DFT results

crystal & symmetry & system & experiment & theory & remark & result \\
\hline
Al2Cd2InScO8 & Pm, #6 & at 3 GPa & - & PBEsol & - & computed energy band gap 1.55 eV \\
KLaSn2O6 & P4/mmm & -3% uniaxial strain along [001] & - & SevenNet-l3i5+D3(BJ) (machine-learned potential) & - & strain energy per atom 10.69 meV/atom; uniaxial tensile stress (negative in compression) -8.818 GPa \\
Ni2FeMn & P4/mmm, #123 & - & - & SCAN & - & net magnetization 2.02 Bohr magnetons per atom \\
Sc2Ge2S5 & P-3m1, #164 & - & - & vdW-DF-cx & - & computed energy band gap 0.94 eV \\
dinickel germanide & P63/mmc, #194 & - & - & WC & - & computed energy band gap 0.00 eV \\
cubic perovskite lead hafnate & - & started as Pm-3m & PbHfO3 (perovskite, Pbam): band gap = 3.4 eV (optical measurement) & PBE & - & computed energy band gap 2.41 eV \\
CoFe2Pd & P-6m2, #187 & - & - & revTPSS & - & net magnetization 1.91 Bohr magnetons per atom \\
Al2ScLuO6 & R3, #146 & - & - & PBE & - & cell volume per atom 10.3 Å3/atom \\
thortveitite-type magnesium pyroarsenate & - & +2% uniaxial strain along [100] & - & r2SCAN & - & strain energy per atom 1.609 meV/atom; uniaxial tensile stress (negative in compression) 2.411 GPa \\
Ga2TeS & P-6m2 & -0.75% biaxial strain in the (0001) plane & - & HSE06 & - & computed energy band gap 0.69 eV \\
thallium gallium telluride & I4/mcm, #140 & -4.5% uniaxial strain along [001] & unstrained TlGaTe2 (I4/mcm): volume = 30.48 Å³/atom (diffraction) & MACE-MPA-0 (machine-learned potential) & - & cell volume per atom 31.9 Å3/atom \\
Ga2InSc2Y2N7 & Imm2, #44 & +1% biaxial strain in the (010) plane & - & r2SCAN & - & unit-cell edge length a 3.240 Å; b-axis length 4.656 Å; c-axis length 22.55 Å; crystallographic density Dx 6.053 g cm⁻³; average nearest-neighbor distance 2.223 Å; minimum first-shell coordination distance d_min of In 2.270 Å \\
GaIn2LuO6 & P-6m2, #187 & on the lattice of ScIn2GaO6 & - & PBE & - & elastic stiffness c33 270.1 GPa; elastic stiffness c44 60.83 GPa; Poisson's ratio from the Hill-averaged bulk and shear moduli 0.362; longitudinal wave speed cL in a polycrystal 5.910 km/s; speed of sound (shear waves, polycrystal) 2.750 km/s; θD from elastic constants 396.4 K \\
Hf2TiMoSi2 & P21/m & - & - & PBE & - & net magnetization 0.09 Bohr magnetons per atom \\
MoSSe & P-6m2, #187 & -0.5% uniaxial strain along [0001] & - & LDA & - & strain energy per atom 0.103 meV/atom; uniaxial tensile stress (negative in compression) -0.278 GPa \\
AlV6Sb & P-6m2, #187 & at 7.5 GPa & - & PBE & - & density of electronic states g(E) within roughly 0.2 eV on either side of the Fermi level 1.188 states/eV per atom \\
TiRuSr2O6 & P4/mmm, #123 & +0.8% biaxial strain in the (001) plane & - & LDA & - & density of electronic states g(E) within roughly 0.2 eV on either side of the Fermi level 0.410 states/eV per atom; spin polarization P close to the Fermi level 3.82 % \\
ferrous chloride & R-3m, #166 & -0.75% biaxial strain in the (0001) plane & unstrained FeCl2 (R-3m): saturation moment per atom = 1.467 μB (single crystal, in a saturating field, 4.2 K, saturation magnetisation above the metamagnetic transition) & vdW-DF2 & - & net magnetization 1.33 Bohr magnetons per atom \\
ordered HfS1.5Se0.5 & P3m1, #156 & at 8 GPa & - & HSEsol & doubtful: the step to a band edge, which was taken from another method's bands, may not hold here & computed energy band gap 0.50 eV \\
PbSnNa2I6 & P4/mmm, #123 & at 1.5 GPa & - & PBEsol & - & lowest optical phonon frequency at Γ (imaginary shown as negative) -84.55 cm^-1 \\
AlRbSiO4 & P63, #173 & on the lattice of KAlSiO4 & - & mBJ & - & computed minimum vertical band gap 7.723 eV \\
ordered Hf0.5Zr0.5S2 & P2/m, #10 & -1% biaxial strain in the (100) plane & - & SevenNet-0+D3(BJ) (machine-learned potential) & - & cell volume per atom 21.3 Å3/atom \\
NiPdSi2 & P21/m, #11 & -0.75% biaxial strain in the (001) plane & - & PET-MAD-S 1.6 (machine-learned potential) & - & strain energy per atom 1.146 meV/atom; average in-plane stress (tensile positive) -1.842 GPa \\
ordered Sn0.5Si0.5O2 & C2, #5 & - & - & r2SCAN & doubtful & orientationally averaged effective hole mass (harmonic average) 5.129 m0 \\
SnMgS2 & - & 2D sheet & - & PET-MAD-S 1.6 (machine-learned potential) & - & ΔHf -0.85 eV/atom \\
ordered In0.5Al0.5O & P63/mmc, #194 & - & - & MACE-MPA-0 (machine-learned potential) & - & cell volume per atom 12.5 Å3/atom \\
ordered BaZr0.5Ti0.5O3 & Fm-3m, #225 & - & - & CHGNet 0.3.0 (machine-learned potential) & - & cell volume per atom 14.2 Å3/atom \\
Pb2Pt3TeS & R3m, #160 & - & - & PET-OMAD-S (machine-learned potential) & doubtful: it relaxed to a cell whose proportions differ from the given one's by over 8% & elastic stiffness c44 22.04 GPa \\
zinc-blende GaSb & F-43m & - & shear modulus = 35.4 GPa (zincblende, isotropic polycrystal average), Young's modulus = 88 GPa (zincblende, isotropic polycrystal average), C11 = 87 GPa (single crystal), C12 = 40.3 GPa (at 298 K, from ultrasonic wave velocities), C44 = 43.3 GPa (zincblende, single crystal), Poisson's ratio = 0.3 (sphalerite) & PBE & - & arithmetic mean of the Voigt and Reuss shear moduli 28.69 GPa; polycrystalline Young's modulus (Hill) 70.94 GPa; elastic stiffness c11 72.01 GPa; elastic stiffness c12 31.21 GPa; elastic stiffness c44 36.06 GPa; Poisson's ratio from the Hill-averaged bulk and shear moduli 0.236 \\
4H-silicon carbide & - & at 12 GPa, started as P63mc (form 1) & SiC (cubic, F-43m) at ambient pressure: smallest direct gap = 6.0 eV (300 K) & PW91 & - & computed minimum vertical band gap 3.401 eV \\
HfSi2O6 & C222, #21 & - & - & PBE & - & cell volume per atom 17.3 Å3/atom \\
sodium selenate & Fddd, #70 & +2.4% uniaxial strain along [001], other dimensions held & - & PBE+D3(BJ) & - & computed minimum vertical band gap 2.906 eV \\